Simulation summary

compound, symmetry, case, theory, remark, result, experiment
cubic NbRu2Al, "Fm-3m, No. 225", "[111] axis strained by +1.5%, remaining dimensions unchanged", HSE06, -, "energy relative to the unstrained cell 4.452 meV/atom; uniaxial stress, positive in tension 6.483 GPa", -
tetragonal CoRuAu2, "I-4m2, No. 119", -, HSE06, -, lowest optical phonon at the zone centre (negative if imaginary) 109.3 cm⁻¹, -
Mg2AsN3, Cmc21, -, G0W0+BSE, -, refractive index at 589 nm with excitons 2.160, -
rhombohedral NiZrO3, "R-3, No. 148", -, PET-OMat-S (machine-learned potential), -, elastic constant C44 94.08 GPa; highest zone-centre vibration of the computed cell 639.0 cm⁻¹; Poisson's ratio (Hill average) 0.269; longitudinal speed of sound in a polycrystal 6.895 km/s; transverse speed of sound in a polycrystal 3.878 km/s; elastic Debye temperature 566.3 K, -
MgCN2, R-3m, -1% uniaxial strain along [0001], PBEsol, -, "energy relative to the unstrained cell 1.236 meV/atom; uniaxial stress, positive in tension -3.410 GPa", -
monoclinic CoPt2Ni, "P2/m, No. 10", +1.2% biaxial strain parallel to (001), r²SCAN, -, "density of states within about 0.2 eV of the Fermi level 0.553 states/eV per atom; mean Fermi velocity 4.829 10⁵ m/s; spin polarisation near the Fermi level -38.59 %; largest spin moment on one atom 2.121 μB; energy relative to the unstrained cell 5.068 meV/atom; mean in-plane stress, positive in tension 4.997 GPa", -
orthorhombic Ti4Co3Cu, "Pmmm, No. 47", "+4.5% shear, axes [100] and [010]", EAM (force field), -, lowest optical phonon at the zone centre (negative if imaginary) 19.33 cm⁻¹, -
Cu2HgGeS2Te2, C2, -1% biaxial strain in the (010) plane, LDA, -, "energy relative to the unstrained cell 1.109 meV/atom; mean in-plane stress, positive in tension -0.755 GPa", -
orthorhombic cadmium diphosphide, -, under uniaxial strain of -1.5% in the [010] direction, evGW0@r2SCAN, -, calculated band gap 2.17 eV, "unstrained CdP2 (P43212): band gap = 2.02 eV (single crystal, 293 K)"
monoclinic ordered SrHf0.5Zr0.5O3, "Pm, No. 6", -, vdW-DF3-opt2, -, calculated band gap 3.57 eV, -
rhombohedral Na2PtI6, "R-3, No. 148", under uniaxial strain of -1.5% in the [11-20] direction, rVV10, without LO-TO splitting, highest zone-center phonon 164 cm⁻¹, -
Ti2Cu2C, R-3m, -, PBEsol, -, "resistivity times mean free path, ρλ (in the basal plane) 22.80 10⁻¹⁶ Ω m²; resistivity times mean free path, ρλ (along c) 19.45 10⁻¹⁶ Ω m²; Poisson's ratio (Hill average) 0.336; longitudinal speed of sound in a polycrystal 5.907 km/s; transverse speed of sound in a polycrystal 2.938 km/s; elastic Debye temperature 421.7 K", -
orthorhombic HRhS2, "Pmn21, No. 31", +1% biaxial strain parallel to (010), BEEF-vdW, -, "energy relative to the unstrained cell 1.506 meV/atom; mean in-plane stress, positive in tension 1.447 GPa", -
orthorhombic PdNiSi2, "Pmn21, No. 31", using the CoNiSi2 cell parameters, optB86b-vdW, -, calculated band gap 0.00 eV, -
CsCl3, R-3m, -, HISS, -, volume 32.8 Å³ per atom, -
KTlPb2Cl6, R3, -, mBEEF, -, electron effective mass 1.04 electron masses, -
tetragonal MoPt2, "I4/mmm, No. 139", using the TaPt2 cell parameters, GAM, -, "resistivity times mean free path, ρλ (along c) 24.05 10⁻¹⁶ Ω m²", -
cubic AuNi7, "Fm-3m, No. 225", -, PET-OMat-S (machine-learned potential), -, longitudinal speed of sound in a polycrystal 5.240 km/s; transverse speed of sound in a polycrystal 2.694 km/s; elastic Debye temperature 395.3 K, -
hexagonal lanthanum scandate (LaScO3), "P63/mmc, No. 194", -, HSE06+BSE, doubtful, binding energy of the lowest direct exciton 0.544 eV; refractive index at 589 nm with excitons 2.112, "LaScO3 (Pnma): refractive index = 2.15 (film, ellipsometry at 400 nm)"
orthorhombic ordered Hf0.75Ti0.25O2, "Immm, No. 71", -, r²SCAN, doubtful: two programs disagree under PBEsol, static dielectric constant 53.8, -
Mg3Nb2O8, C2/m, "-4.5% uniaxial strain along [001], other dimensions held", HISS, -, calculated band gap 6.98 eV, -
cubic TaRuFe4, "F-43m, No. 216", -, PBEsol, -, volume 12.0 Å³ per atom, -
monoclinic Mo2WRuCN, "C2, No. 5", -, optB88-vdW, -, density of states within about 0.4 eV of the Fermi level 0.667 states/eV per atom, -
monoclinic CuZr2, "C2/m, No. 12", -, r²SCAN, -, volume 19.5 Å³ per atom, CuZr2 (I4/mmm): volume = 19.33 Å³/atom (diffraction)
chalcopyrite LGSe, -, -, r²SCAN, -, density 4.173 g/cm³; mean distance to the nearest neighbour 2.447 Å; lattice constant a 5.872 Å; lattice constant c 10.83 Å; mean distance from the Li site to its 4 nearest neighbours 2.546 Å, "a = 5.863, c = 10.732 Å (single crystal, 296 K, single-crystal X-ray diffraction); LiGaSe2 (Pna21): density = 4.24 g/cm³ (single crystal, calculated from X-ray cell)"
monoclinic ordered PbS0.25Te0.75, "C2/m, No. 12", -, LC-ωPBE, -, calculated band gap 4.73 eV, -
cubic Ir3RhIn4, "Im-3m, No. 229", -, r2SCAN+SOC, -, calculated band gap 0.00 eV, -
Hf2NbRu2Cu, P4mm, -, PBEsol, -, bulk modulus 199 GPa, -
rhombohedral Ga5Al2SbAs6, "R3m, No. 160", -, PBEsol, without LO-TO splitting, highest zone-center phonon 368 cm⁻¹, -
BaCaBi2O4I2, Amm2, +2% biaxial strain in the (001) plane, PBEsol, -, lowest optical phonon at the zone centre (negative if imaginary) 40.43 cm⁻¹; mean electronic relative permittivity 5.177; long-wavelength refractive index (mean over directions) 2.275, -
orthorhombic Cs3H2F, "Immm, No. 71", -, PBEsol, -, hole mass (harmonic mean over directions) 1.048 m_e; shear modulus (Hill average) 8.57 GPa; Young's modulus (Hill average) 21.32 GPa; Poisson's ratio (Hill average) 0.243; longitudinal speed of sound in a polycrystal 2.505 km/s, -
hexagonal TiAg3, "P63/mmc, No. 194", +2% biaxial strain parallel to (0001), r²SCAN, doubtful, "energy relative to the unstrained cell 8.113 meV/atom; mean in-plane stress, positive in tension 3.345 GPa", -